DFT results

1. RhTe (P63/mmc): GGA-PBEsol D(E) averaged from about 0.2 eV below to about 0.2 eV above EF 0.633 states/eV per atom, intraband plasma frequency ωp (isotropic average) 5.829 eV, ħω_p,ab 5.438 eV, Drude plasma energy ħω_p along the c axis 6.541 eV, product of resistivity and electron mean free path, averaged over directions 10.05 10⁻¹⁶ Ω m², ab-plane ρ × λ 11.36 10⁻¹⁶ Ω m²
2. D022 VAl₃, P = 6 GPa: GGA-PBE (remark: doubtful) D(E) averaged from about 0.2 eV below to about 0.2 eV above EF 0.187 states/eV per atom
3. ScInN2 (P-4m2), -2% biaxial strain in the (001) plane: LDA V/N 14.3 Å³/atom
4. KTaO3 (Pm-3m): PET-MAD-S 1.6 (machine-learned potential) Hill shear modulus 117.8 GPa, polycrystalline Young's modulus (Hill) 290.5 GPa, elastic stiffness c11 394.4 GPa, elastic stiffness c12 75.38 GPa, elastic stiffness c44 95.93 GPa, VRH Poisson's ratio 0.234 [observed: shear modulus = 124 GPa, Young's modulus = 316 GPa, C11 = 431 GPa (cubic, single crystal, 298 K), C12 = 103 GPa (cubic, single crystal, 298 K), C44 = 109 GPa (cubic, single crystal, 298 K), Poisson's ratio = 0.27]
5. AlCu₃ (Pmmm): GGA-PBE D(E) averaged from about 0.2 eV below to about 0.2 eV above EF 0.283 states/eV per atom, avg. Fermi velocity vF 10.14 10⁵ m/s
6. InN: GGA-PBEsol Hill shear modulus 54.16 GPa, polycrystalline Young's modulus (Hill) 143.4 GPa, elastic stiffness c11 215.6 GPa, elastic stiffness c12 107.7 GPa, elastic stiffness c13 88.98 GPa, elastic stiffness c33 223.0 GPa [observed: C12 = 104 GPa (wurtzite, 300 K); InN (P63mc): C11 = 225 GPa (film, grazing-incidence inelastic x-ray scattering), C13 = 108 GPa (film, grazing-incidence inelastic x-ray scattering), C33 = 265 GPa (film, grazing-incidence inelastic x-ray scattering)]
7. CoCuAg₂ (Fm-3m): PW91 D(E) averaged from about 0.2 eV below to about 0.2 eV above EF 1.474 states/eV per atom, avg. Fermi velocity vF 1.977 10⁵ m/s, spin polarization near EF -79.40 %, max. atomic spin moment ms 1.561 μ_B
8. monoclinic ZrO₂, P = 12 GPa: GGA-PBE V/N 11.0 Å³/atom [observed: ZrO2 (P21/c) at ambient pressure: volume = 11.72 Å³/atom (diffraction)]